Calculations on Ga₂AlP₃ in I4̄m2 with PBE0@PBE yield a calculated energy band gap of 2.93 eV.
Calculations on K₄HgCS in R3m (+1% biaxial strain in the (0001) plane) with DFT-HSE06 yield a calculated energy band gap of 0.83 eV.
With DFT-r2SCAN, we obtain for Sc₃AlN₄ in Pmmm (+0.75% biaxial strain in the (100) plane) a calculated energy band gap of 0.73 eV.
With WC, we obtain for AlAgCu₂ in P3̄m1 a calculated energy band gap of 0.00 eV.
In experiments on unstrained CdS (P63mc), the band gap is 2.42 eV. Calculations on wurtzite CdS in P6₃mc (+2% biaxial strain in the (0001) plane) with DFT (LDA) yield a calculated energy band gap of 0.87 eV.
Calculations on Cs₄SnS₄ in P4̄3m with DFT-PBE yield a calculated energy band gap of 2.17 eV.
With GW (G₀W₀@PBE), we obtain for GeSiO₄ in P2₁ (+1.5% uniaxial strain along [100]) a calculated energy band gap of 7.69 eV.
Calculations on Na₃AuH₄O₄ in Cm with DFT-PBEsol yield a calculated energy band gap of 0.17 eV.
Calculations on PbBrI in R3m (-1.2% biaxial strain in the (0001) plane) with HSE06@PBE yield a calculated energy band gap of 3.10 eV.
Experimentally, unstrained CrNbO4 (alloy, P42/mnm) has a band gap of 2.39 eV (UV-vis diffuse reflectance). With r2SCAN+rVV10, we obtain for CrNbO₄ in I4̄m2 (-0.5% biaxial strain in the (110) plane) a calculated energy band gap of 0.40 eV.
Calculations on Si3GeN4SeO in P1 (P1 order with 46% unlike pairs) with RPBE yield a calculated energy band gap of 3.67 eV.
Calculations on a two-dimensional crystal of MoSeS with DFT-HSE06 yield a calculated energy band gap of 2.00 eV.
Calculations on SnGeO₂ in Cmc2₁ (at 1.5 GPa) with DFT-PBEsol yield a calculated energy band gap of 1.27 eV.
With DFT-PBEsol, we obtain for TaNbWC3 in P3m1 (-2.25% uniaxial strain along [0001]) a calculated energy band gap of 0.00 eV.
With r2SCAN+rVV10, we obtain for PbGe in F4̄3m (-0.8% uniaxial strain along [111]) a calculated energy band gap of 0.00 eV.
Calculations on Sn₂SSe₃ in P3m1 with DFT-HSE06 yield a calculated energy band gap of 1.23 eV.